Simulation summary

InAlPSb (R3m), neutral P vacancy, simulation box of 28 atoms
functional: r2SCAN
average outward displacement of the defect's nearest neighbors: -0.258 Å
largest displacement of a host atom: 0.555 Å

ordered Mg0.5Zn0.5Te (R3m)
functional: PBEsol
theoretical E_gap: 1.32 eV

cubic BAs (F-43m)
functional: PBE
longitudinal acoustic velocity (polycrystalline average): 7.652 km s⁻¹
transverse wave speed c_T in a polycrystalline solid: 4.950 km s⁻¹
elastic-constant Debye temperature T_D: 671.5 K
observed: Debye temperature 668 K (single crystal, calorimetric, low-temperature heat capacity)

A15 niobium-tin, Bi on the Sn site, 1-in-8 replacement
functional: PBEsol
cell length a: 5.266 Å
average of the 12 shortest interatomic distances from the doping site: 2.973 Å
relative change in volume per atom: 0.404 %